- Pt₃B₂ in R-3c, non-spin-polarized: r2SCAN density 16.41 g/cm³, cohesive energy 6.13 eV/atom, states at Fermi level 0.129 per eV per atom
- KNa2H3 in C2/m: HSE06 theoretical least direct gap 4.47 eV
- Na₄Ti₃OsO₁₂ in Pc: PBEsol electronic permittivity 10.38, lowest optical vibration at Γ 74 cm⁻¹, highest vibration at Γ, with the longitudinal shift 873 cm⁻¹, largest principal Born charge of Ti 8.44 e, largest principal refractive index 3.23
- Nb₂O₄IBr in Pm: HSE06 theoretical least direct gap 1.85 eV
- K₂CuGaP₂ in Pmmn: r2SCAN+rVV10 with independent particles and HSE06's gap electronic permittivity by independent particles 8.97, spread of the onset of absorption between polarisations 1.51 eV, limiting solar efficiency of a film 500 nm thick 22.2 %, absorption coefficient at 589 nm 4.58 per μm
- NaInTe₂ in I-42d: r2SCAN formation energy -0.75 eV per atom
- Tl₃SbS₃ in R3m: r2SCAN hole mass in the heaviest direction 0.98 mₑ, holes' distance to the next band at their edge 0.37 eV, electrons' least distance to the next band, among the states near their edge 1.33 eV, holes' least distance to the next band, among the states near their edge 0.10 eV; vs experiment: hole mass 0.196 m_e (light holes, 10 K, from exciton line shapes in wavelength-modulated reflection)
- PbO in P4/nmm: an optimally tuned hybrid (PBE-based) tuned share of exact exchange at short range 16.9 %, spread of the Wannier function that it's tuned on 1.57 Å²
- Th₇Ru₃ in P6₃mc: r2SCAN volume 27.1 Å³ per atom
- KNbTe2 in P63/mmc: PBEsol volume 27.2 Å³ per atom
- Sc₂Sb in P4/nmm: r2SCAN (remark: the magnetic order is undecided) magnetic moment 0.14 μB per atom
- rhombohedral LaAlO3 in R-3c: HSE06 theoretical least direct gap 5.34 eV; vs experiment: band gap 5.6 eV (perovskite)
- Ba₂Pd₄Sb₂S in P-3m1: r2SCAN density 7.33 g/cm³, energy above competing phases 35 meV/atom, cohesive energy 4.23 eV/atom, states at Fermi level 0.39 per eV per atom
- Li₂PdSn₂ in P-3m1, wavelength: 633, thickness: 10: PBEsol, for the best-conducting or the mean polarisation (remark: above a zero of ε1 at 2.48 eV that is too damped to count) energy of the lowest plasmon for the best-conducting or the mean polarisation 13.10 eV
- SiAsH in Cmc2₁: HSE06+D3 theoretical least direct gap 2.76 eV, density 3.55 g/cm³, energy above competing phases 27 meV/atom
- BaOsB in P4/nmm, wavelength: 1000, thickness: 10: r2SCAN, from the optical spectrum plasma energy of the free electrons 2.86 eV